Simulation summary

LDA run on cubic MnCaO3 (remark: not the ground state) finished: formation energy = -2.58 eV/atom [experiment: MnCaO3 (Pnma): formation enthalpy -1238 kJ/mol (powder)]
PBE+D3 run on Ga5PAs3Sb (R3m) (remark: doubtful: it includes the strain energy of another functional's geometry) finished: formation energy = -0.31 eV/atom
WC run on HgMgSeTe (R3m) (remark: doubtful: it includes the strain energy of another functional's geometry) finished: formation energy = -0.59 eV/atom
LAK run on Cs2ThF6 (P-62m) finished: formation energy = -4.00 eV/atom
PET-OMAD-S (machine-learned potential) run on PbHg4SiP4 (Amm2) (remark: doubtful: the cell's symmetry or starting geometry may have kept it from a lower structure) finished: formation energy = 0.19 eV/atom
optB86b-vdW run on ordered Hg0.5Zn0.5O (P3m1) (remark: doubtful: it includes the strain energy of another functional's geometry) finished: formation energy = -0.88 eV/atom
PBE run on Ni2CoSi6 (Immm) finished: formation energy = -0.39 eV/atom
SevenNet-0 (machine-learned potential) run on BaPO2I (Cmcm) finished: formation energy = -1.87 eV/atom
r2SCAN run on Ti2CaPbO6 (P4/mmm) finished: formation energy = -2.99 eV/atom
PBEsol run on Sn2MnBa (I4/mmm) finished: formation energy = -0.19 eV/atom
r2SCAN run on PbZrSr2O6 (P4/mmm) (remark: doubtful: it includes the strain energy of another functional's geometry) finished: formation energy = -2.72 eV/atom
PBE+D3(BJ) run on ReMo2WS8 (P-6m2) finished: formation energy = -0.85 eV/atom